At the r²SCAN level, Cd₅TaSc₄ (space group P4/mmm) shows a calculated bandgap energy of 0.0 eV. According to WC, ZrSc₂Cd (space group P4/mmm) (+2.25% biaxial strain parallel to (001), zero out-of-plane strain) has a calculated bandgap energy of 0.0 eV. At the r²SCAN level, 1T-NiTe2 (space group P-3m1) shows a calculated bandgap energy of 0.0 eV. In experiments on it, the band gap is 0 eV (a metal, no gap). According to TASK, CsSbTe₂ (space group R3m) (shear strain of +3.6% between the [0001] and [112̄0] directions) has an electron effective mass of 0.20 m_e.